Task: estimate the PBE+U result for pyrochlore Y2V2O7.
Answer: lattice constant a 10.11 Å
In the lab, Y2V2O7 (Fd-3m) shows a = 10.014 Å (X-ray diffraction).

Task: estimate the PBE result for TaSbO5 (space group I4mm, No. 107) (at p = 5 GPa).
Answer: volume 18.2 Å³ per atom

Q: What does PBE+U give for double perovskite Y2CoMnO6?
A: The lattice constant a is 5.283 Å, the lattice constant b is 5.620 Å, the lattice constant c is 9.209 Å and the β of the conventional cell is 124.6 °.
In experiments on it, a = 5.231, b = 5.586 Å (300 K, synchrotron powder diffraction, on the paper's own axes).

Task: estimate the LDA result for Cd3Ga2SnO8 (space group Cm) (+2.4% biaxial strain in the (001) plane, other dimensions held).
Answer: calculated smallest direct gap 0.393 eV